First-principles data

- YNiCuSi$_{2}$ (I$\bar{4}$m2): r²SCAN heat of formation -0.75 eV per atom
- YHBrI (P6$_{3}$mc), ε_[0001] = +1%, uniaxial: PET-OMAD-S+D3(BJ) (machine-learned potential) (remark: without LO-TO splitting) ω$_{max}$(Γ) 1062 cm⁻¹
- NiSi (Pmmn): OFR2 atomic volume 11.3 Å³ per atom [experimental value: NiSi (Pnma): volume = 12.15 Å³/atom (diffraction)]
- Rb2ZnGeSe4 (I-42m), -3% biaxial strain in the (100) plane: DD-RSH-CAM calculated direct gap E$_{g}$,dir 3.711 eV
- MnAl (Pm$\bar{3}$m): HSE06 atomic volume 14.9 Å³ per atom
- BeCd$_{5}$Se$_{2}$Te$_{4}$ (P3m1): AM05 (remark: doubtful: it includes the strain energy of another functional's geometry) heat of formation -0.40 eV per atom
- MgIn$_{8}$ (I4/mmm): HSE06 min. optical phonon freq. at Γ (imag. as negative) 30.35 cm⁻¹
- CdSnS3 (R-3): MACE-MPA-0+D3(BJ) (machine-learned potential) second-order elastic constant C$_{44}$ 9.96 GPa, ν$_{VRH}$ 0.386
- Hf$_{2}$Pd$_{3}$Ag (P4mm): PBEsol second-order elastic constant C$_{33}$ 276.6 GPa, second-order elastic constant C$_{44}$ 71.91 GPa, directionally averaged bare plasma frequency 4.163 eV, in-plane Drude plasma frequency 4.470 eV, Drude plasma energy ħω_p along the c axis 3.470 eV, direction-averaged resistivity scaling figure of merit (ρ$_{0λ}$) 17.51 10⁻¹⁶ Ω m²
- In$_{3}$S$_{2}$ (R$\bar{3}$m): rev-vdW-DF2 heat of formation -0.52 eV per atom
- CdZn$_{3}$Ge$_{2}$O$_{8}$ (R$\bar{3}$m): HISS calculated E$_{gap}$ 4.05 eV
- CoAgGaSe$_{2}$S (P1): r²SCAN (remark: not the ground state) heat of formation -0.49 eV per atom
- Al$_{2}$BP$_{3}$ (I$\bar{4}$m2): PBEsol on HSE06 bands + SOC directionally averaged electron mobility at 300 K 509.9 cm² V⁻¹ s⁻¹, basal-plane electron mobility at 300 K 687.4 cm² V⁻¹ s⁻¹, electron mobility parallel to c at 300 K 155.1 cm² V⁻¹ s⁻¹, one-third of the trace of the hole mobility tensor at 300 K 311.9 cm² V⁻¹ s⁻¹, hole mobility in the ab plane at 300 K 320.7 cm² V⁻¹ s⁻¹, μ$_{h}$ along c at 300 K 294.2 cm² V⁻¹ s⁻¹
- CaMgSn (P4/nmm): r2SCAN+SOC DOS within ~0.4 eV of E$_{F}$ 0.150 states/eV per atom
- Ca$_{3}$PI$_{3}$ (Pmm2): PET-MAD-S 1.6+D3(BJ) (machine-learned potential) atomic volume 38.9 Å³ per atom [experimental value: Ca3PI3 (I4132): volume = 33.35 Å³/atom (diffraction)]
- Li$_{3}$TaTe$_{4}$ (P$\bar{4}$3m): PBEsol hole effective mass (harmonic mean over directions) 1.129 m_0, modulus of rigidity (Hill average) 3.30 GPa, aggregate Young's modulus Y (VRH) 8.68 GPa, second-order elastic constant C$_{11}$ 20.54 GPa, second-order elastic constant C$_{12}$ 1.54 GPa
- Au$_{2}$CuZn (P4/mmm): MACE-MPA-0 (machine-learned potential) (remark: doubtful: it relaxed to a cell whose proportions differ from the given one's by over 8%) atomic volume 15.6 Å³ per atom
- α-AgGaO2 (R-3m): WC calculated E$_{gap}$ 0.63 eV [experimental value: band gap = 2.38 eV (α, delafossite)]
- VO (P4/nmm): PBEsol min. optical phonon freq. at Γ (imag. as negative) 175.0 cm⁻¹
- MgPbSn$_{4}$Se$_{5}$S (Pm): PBEsol bulk modulus B$_{0}$ 46 GPa
- Ca$_{2}$CdSe$_{3}$ (Immm): LDA min. optical phonon freq. at Γ (imag. as negative) -61.78 cm⁻¹
- RaCd$_{2}$P$_{2}$ (P$\bar{3}$m1): AM05+SOC calculated E$_{gap}$ 0.45 eV
- Ca$_{2}$MgF$_{6}$ (I4/mmm): WC second-order elastic constant C$_{44}$ -585.6 GPa
- HfZr3Al4 (Cm): r²SCAN min. optical phonon freq. at Γ (imag. as negative) 47.00 cm⁻¹